{"compound": "rhombohedral Mn5MgO7F", "space_group": "R3m", "method": "r2SCAN+U", "computed band gap [eV]": 1.14}
{"compound": "rhombohedral Bi2(CO3)3 (dibismuth tricarbonate)", "space_group": "R3m", "method": "r2SCAN+rVV10", "computed band gap [eV]": 2.47}
{"compound": "TlNbSe3", "space_group": "Cmc21", "method": "HSE06", "computed band gap [eV]": 0.00}
{"compound": "PuV4O12", "space_group": "Pbcn", "method": "HSE06", "computed band gap [eV]": 3.32}
{"compound": "monoclinic Ti2Ba2NF9", "space_group": "P2/c", "method": "r2SCANh", "computed band gap [eV]": 4.41}
{"compound": "rhombohedral Ga3Li2N3H2", "space_group": "R3m", "method": "HSE06", "computed band gap [eV]": 3.48}
{"compound": "hexagonal BAs (boron monoarsenide)", "space_group": "P6_3mc", "observed": "BAs (cubic (zinc blende), F-43m): band gap = 1.82 eV (single crystal, 300 K, UV-visible absorption)", "method": "TASK", "computed band gap [eV]": 1.69}
{"compound": "cubic ZnO (zinc monoxide)", "space_group": "F-43m", "observed": "band gap = 3.27 eV (zinc blende)", "method": "HSE06", "computed band gap [eV]": 2.38}
{"compound": "triclinic In3Se4", "space_group": "P1", "observed": "In3Se4 (phase not stated): optical gap = 0.55 eV (approximate, self-doped n-type)", "method": "HSE06", "computed band gap [eV]": 1.06}
{"compound": "monoclinic V4KO10F", "space_group": "Cm", "method": "HSE06", "computed band gap [eV]": 2.88}
{"compound": "monoclinic Al2InZnAs3Se", "space_group": "Pm", "method": "HSE06", "computed band gap [eV]": 1.75}
{"compound": "cubic CeBaAs2", "space_group": "Fd-3m", "method": "HSE06", "computed band gap [eV]": 0.95}
{"compound": "tetragonal Fe2Pr2O3S2", "space_group": "I4/mmm", "method": "HSE06", "remark": "4f levels left out", "computed band gap [eV]": 3.01}
{"compound": "Sn2TeI2", "space_group": "R-3m", "method": "r2SCAN+rVV10", "computed band gap [eV]": 1.02}
{"compound": "hexagonal WHgSe2", "space_group": "P-6m2", "method": "r2SCAN+rVV10", "computed band gap [eV]": 0.77}
{"compound": "Zn2TiSnN4", "space_group": "Pmn21", "method": "HSE06", "computed band gap [eV]": 3.13}
{"compound": "Ba4InSb3O12", "space_group": "P4/mmm", "method": "DD-r2SCANH with spin-orbit coupling", "computed band gap [eV]": 1.37}
{"compound": "orthorhombic Ti8NiSr18O36", "space_group": "Fmmm", "method": "r2SCAN", "computed band gap [eV]": 1.66}
{"compound": "monoclinic AlGaAgLiO4", "space_group": "Pc", "method": "HSE06", "computed band gap [eV]": 2.69}
{"compound": "trigonal BeMg18CaSe19S", "space_group": "P3m1", "method": "HSE06", "computed band gap [eV]": 1.09}
{"compound": "Hg2MoO4", "space_group": "Pc", "method": "HSE06", "computed band gap [eV]": 2.94}
{"compound": "triclinic ordered Mg0.375Cd0.625Sb", "space_group": "P1", "method": "HSE06", "computed band gap [eV]": 0.75}
{"compound": "Li2MgSnSe4", "space_group": "I-4m2", "observed": "Li2MgSnSe4 (orthorhombic diamond-like, Pmn21): band gap = 2.62 eV (powder, 300 K, UV-vis-NIR diffuse reflectance)", "method": "r2SCAN+rVV10", "computed band gap [eV]": 0.00}
{"compound": "tetragonal Ga2MgGeN4", "space_group": "I-42m", "method": "evGW0", "computed band gap [eV]": 3.96}